Computed values

TiNb2TaC4 [P4/mmm]
functional: LDA
electronic density of states near the Fermi level (within about 0.4 eV): 0.351 states/eV per atom

TaMnTe2, neutral Te-on-Mn antisite in a sheet, 32-atom cell
functional: HSE06
electronic density of states near the Fermi level (within about 0.4 eV): 0.307 states/eV per atom
near-E_F spin polarization: -5.03 %
maximum site-projected spin moment: 3.293 Bohr magnetons

WMn2 [P63/mmc]
functional: LDA
electronic density of states near the Fermi level (within about 0.4 eV): 1.274 states/eV per atom

SrTiVO5 [C2/c], neutral point defect Vac(V), periodic cell with 32 atoms
functional: r2SCAN
electronic density of states near the Fermi level (within about 0.4 eV): 0.094 states/eV per atom
near-E_F spin polarization: -87.79 %
net spin magnetic moment per cell: 1 Bohr magnetons
maximum site-projected spin moment: 0.210 Bohr magnetons

AuSbTe2 [Cmmm], neutral point defect Te(Sb), periodic cell with 32 atoms
functional: PBEsol
electronic density of states near the Fermi level (within about 0.4 eV): 0.478 states/eV per atom

Cr3NbTi2N6 [P3m1], neutral N vacancy (site 6 of 6), 48-atom cell
functional: r2SCAN
electronic density of states near the Fermi level (within about 0.4 eV): 0.268 states/eV per atom
near-E_F spin polarization: -17.91 %
net spin magnetic moment per cell: 30.14 Bohr magnetons
maximum site-projected spin moment: 2.546 Bohr magnetons

NbCrMo4 [P2/m]
functional: HSE06
electronic density of states near the Fermi level (within about 0.4 eV): 0.449 states/eV per atom

Ti3Ta2NbRu6 [P4mm], neutral point defect V(Ru) (next to 2 Nb and 6 Ti), periodic cell with 24 atoms
functional: TM
electronic density of states near the Fermi level (within about 0.4 eV): 0.730 states/eV per atom

SrRuO3 [P63/mmc]
functional: LDA
electronic density of states near the Fermi level (within about 0.4 eV): 0.598 states/eV per atom
maximum site-projected spin moment: 0.005 Bohr magnetons
experiment: SrRuO3 (Pnma): ordered moment = 1.4 μB (for Ru, neutron powder diffraction)

TaFeCo4 [F-43m], neutral point defect Fe(Co), periodic cell with 24 atoms
functional: HSE06
electronic density of states near the Fermi level (within about 0.4 eV): 0.388 states/eV per atom
near-E_F spin polarization: -14.30 %
net spin magnetic moment per cell: 37.85 Bohr magnetons
maximum site-projected spin moment: 3.259 Bohr magnetons

Ca4MgIn3 [R-3m], Si substituting for In (14-fold site), 1 in 12
functional: r2SCAN+D3(BJ)
electronic density of states near the Fermi level (within about 0.4 eV): 0.427 states/eV per atom

MoAl5 [R-3c], In substituting for Mo, 1 in 8
functional: OFR2
electronic density of states near the Fermi level (within about 0.4 eV): 0.352 states/eV per atom

HfPdNiAl [P63mc]
functional: HISS
electronic density of states near the Fermi level (within about 0.4 eV): 0.388 states/eV per atom

1T-HfTe2 [P-3m1]
functional: vdW-DF3-opt1
electronic density of states near the Fermi level (within about 0.4 eV): 0.268 states/eV per atom

Fe5Si [P-3m1]
functional: PBEsol
remark: doubtful: the average over energy may be far from the value at the Fermi level itself, and can even change the other way
electronic density of states near the Fermi level (within about 0.4 eV): 0.883 states/eV per atom
near-E_F spin polarization: 5.10 %

Ta4Mo3 [R-3m], neutral point defect Mo(Ta) (site 2 of 2), periodic cell with 28 atoms
functional: PBEsol
electronic density of states near the Fermi level (within about 0.4 eV): 0.713 states/eV per atom

MgPd6Zn5 [Cmmm]
functional: r2SCAN
electronic density of states near the Fermi level (within about 0.4 eV): 0.247 states/eV per atom

Ba3MgLa3Se8 [R-3m], neutral point defect V(Ba), periodic cell with 30 atoms
functional: AM05
electronic density of states near the Fermi level (within about 0.4 eV): 0.006 states/eV per atom

CrMoB2 [Amm2]
functional: LAK
electronic density of states near the Fermi level (within about 0.4 eV): 0.505 states/eV per atom

A15 V3Ge [Pm-3n]
functional: WC+SOC
electronic density of states near the Fermi level (within about 0.4 eV): 1.303 states/eV per atom

Ni2Ag2Cu2Al9 [P3m1]
functional: GAM
electronic density of states near the Fermi level (within about 0.4 eV): 0.243 states/eV per atom

UPTe [I4/mmm], neutral P-on-Te antisite, 30-atom cell
functional: PBEsol+SOC
remark: doubtful
electronic density of states near the Fermi level (within about 0.4 eV): 1.634 states/eV per atom
net spin magnetic moment per cell: 9.403 Bohr magnetons
maximum site-projected spin moment: 0.986 Bohr magnetons
magnitude of the largest atomic orbital magnetic moment: 1.485 Bohr magnetons

Zr6RuTe2 [P-62m]
functional: HSE06
electronic density of states near the Fermi level (within about 0.4 eV): 0.548 states/eV per atom
isotropic shear modulus μ (Hill approximation): 68.48 GPa
E_VRH: 173.8 GPa
elastic stiffness c11: 212.4 GPa
elastic stiffness c12: 88.61 GPa
elastic stiffness c13: 83.12 GPa

Ca2Ir3PtSi4 [C222]
functional: SCAN+rVV10
electronic density of states near the Fermi level (within about 0.4 eV): 0.428 states/eV per atom

BaLaPd2As2 [P-3m1], neutral La vacancy, 24-atom cell
functional: vdW-DF-cx
electronic density of states near the Fermi level (within about 0.4 eV): 0.712 states/eV per atom

GeSi4C2 [Cm], neutral point defect V(Si) (site 7 of 8), periodic cell with 42 atoms
functional: OFR2
electronic density of states near the Fermi level (within about 0.4 eV): 0.166 states/eV per atom

L21 NbRu2Al, point defect Ga(Ru), 1-in-16 replacement
functional: r2SCAN+rVV10
electronic density of states near the Fermi level (within about 0.4 eV): 0.371 states/eV per atom

MgRh2BiO6 [R3], F substituting for O (3-fold site), 1 in 24
functional: optB86b-vdW
electronic density of states near the Fermi level (within about 0.4 eV): 0.304 states/eV per atom

Ca3Ni7Zn2 [C2/m]
functional: r2SCAN
electronic density of states near the Fermi level (within about 0.4 eV): 0.728 states/eV per atom

FePt3 [P4/mmm], point defect Ni(Fe), 1-in-8 replacement
functional: HSE06
electronic density of states near the Fermi level (within about 0.4 eV): 0.479 states/eV per atom
near-E_F spin polarization: -0.77 %
net spin magnetic moment per cell: 4.378 Bohr magnetons
maximum site-projected spin moment: 3.901 Bohr magnetons

CsCl-type YbPd, neutral point defect Pd(Yb), periodic cell with 32 atoms
functional: TASK
electronic density of states near the Fermi level (within about 0.4 eV): 0.339 states/eV per atom

LaNiBi [P63/mmc], point defect Pb(Bi), 1-in-12 replacement
functional: r2SCAN+SOC
remark: doubtful: the average over energy may be far from the value at the Fermi level itself, and can even change the other way
electronic density of states near the Fermi level (within about 0.4 eV): 0.535 states/eV per atom